DFT results

hexagonal NbVN2 (P63/mmc, hexagonal) | DFT-PBEsol | calculated band-gap energy: 0.0 eV
rhombohedral InGaBiSb (R3m, rhombohedral) | r2SCAN+rVV10 | calculated band-gap energy: 0.0 eV
o-LiMnO2 | DFT-HSE06 | calculated band-gap energy: 3.5 eV
cubic Li7AsO2 (Fd-3m, cubic) | DFT-r2SCAN | calculated band-gap energy: 2.9 eV
cubic CuInCr4S8 (F-43m, cubic) | DFT-HSE06 | calculated band-gap energy: 1.8 eV
cubic Bi2Ti2O7 (Fd-3m, cubic) | r2SCANh | calculated band-gap energy: 3.8 eV; vs observed: band gap = 3.0 eV
monoclinic WOCl2 (C2/m, monoclinic) | r2SCAN+U+rVV10 | calculated band-gap energy: 0.0 eV
cubic Fr2NaBiBr6 (Fm-3m, cubic) | HSEsol | calculated band-gap energy: 3.8 eV
monoclinic NiFeHTeO6 (P21, monoclinic) | r2SCAN+U | calculated band-gap energy: 1.9 eV
β-AlF3 | DD-r2SCANH | calculated band-gap energy: 15.1 eV; vs observed: AlF3 (R-3c): band gap = 11.0 eV (approximate value)
rhombohedral SnP2S6 (R3, rhombohedral) | DFT-HSE06 | calculated band-gap energy: 2.1 eV; vs observed: band gap = 2.3 eV (layered rhombohedral R3, single crystal, UV-Vis-NIR transmission)
triclinic AgTiVO5 (P-1, triclinic) | DFT-r2SCAN | calculated band-gap energy: 2.0 eV
Mn2Sc2S5 (Cm) | r2SCAN+rVV10 | calculated band-gap energy: 1.2 eV
wurtzite-derived BeSiN2 | DFT-HSE06 | calculated band-gap energy: 6.5 eV
Ni3ScF15 (P63) | DFT-r2SCAN | calculated band-gap energy: 1.1 eV
tetragonal Na4Cu2Co2O5 (P42/mnm, tetragonal) | r2SCAN+U | calculated band-gap energy: 1.1 eV